[PET-OMat-S (machine-learned potential)] AgInTe2 (silver indium telluride) in No. 166: V/N = 27.7 Å^3/atom; vs expt.: AgInTe2 (I-42d): volume 33.02 Å³/atom (diffraction)
[PBE+D3(BJ)] Cs2LiAsI6 in No. 123, +2% (001) biaxial strain: calculated energy gap = 0.00 eV
[SCAN] ScGaB2N4 in No. 111: V/N = 9.0 Å^3/atom
[DFT (PBEsol)] HgZnSSe in No. 156, +0.8% (0001) biaxial strain (remark: without LO-TO splitting): top zone-centre optical mode = 307 cm-1
[DFT (PBE)] CoNi3Si8 in No. 166: lattice constant a = 3.825 Å, c lattice constant = 37.49 Å, crystallographic density Dx = 4.822 g/cm³, nearest-neighbor distance averaged over all atoms = 2.322 Å
[optB88-vdW] Mo3ReS8 in No. 25, -2% (010) biaxial strain: electronic density of states near the Fermi level (within about 0.4 eV) = 0.226 states/eV per atom
[DFT-LDA] Ba2HfRuO6 in No. 123 (remark: not the ground state): electronic density of states near the Fermi level (within about 0.2 eV) = 0.462 states/eV per atom, spin polarization near EF = 6.21 %, maximum local spin moment = 0.260 μB
[PET-OMat-S (machine-learned potential)] MoNbAl6 in C2/m: formation enthalpy = -0.35 eV per atom
[PET-OMat-S (machine-learned potential)] Pt3RuGeSi3 in No. 6, at 16 GPa: V/N = 14.2 Å^3/atom
[DFT (PBE)] NaCrN2 in No. 122, -1.6% (001) biaxial strain: electronic density of states near the Fermi level (within about 0.2 eV) = 0.402 states/eV per atom, spin polarization near EF = 45.76 %, maximum local spin moment = 1.027 μB, ΔE vs. the undeformed cell = 2.257 meV/atom, average in-plane stress (σxx + σyy)/2 (tensile > 0) = -1.542 GPa
[DFT-LDA] CoNiB in Fmmm, at 4 GPa: electronic density of states near the Fermi level (within about 0.2 eV) = 0.800 states/eV per atom, spin polarization near EF = -22.12 %, maximum local spin moment = 0.675 μB
[DFT (PBE)] FeCoTe2, 2D form (remark: doubtful): electronic density of states near the Fermi level (within about 0.2 eV) = 0.679 states/eV per atom